First-principles data

Calculations on wurtz-stannite AgCd2GaS4 (-3% biaxial strain parallel to (001)) with r2SCAN meta-GGA yield a lattice constant a of 7.930 Å, a lattice constant b of 6.720 Å, a lattice constant c of 6.816 Å, a density of 4.852 g/cm³, a mean distance to the nearest neighbour of 2.358 Å and a shortest distance from S to its first shell of neighbours of 2.263 Å. When AgCd2GaS4 (Pmn21) is measured, a = 8.139, b = 6.939, c = 6.601 Å (on the paper's own axes). When unstrained AgCd2GaS4 (orthorhombic, Pmn21) is measured, the density is 4.7557 g/cm³ (X-ray density).
Calculations on monoclinic BaCaIr2O8 (No. 5) with r2SCAN meta-GGA yield a lattice constant a of 7.277 Å, a lattice constant b of 9.126 Å, a lattice constant c of 6.197 Å, a density of 6.144 g/cm³, a mean distance to the nearest neighbour of 1.997 Å and a β of the conventional cell of 115.0 °.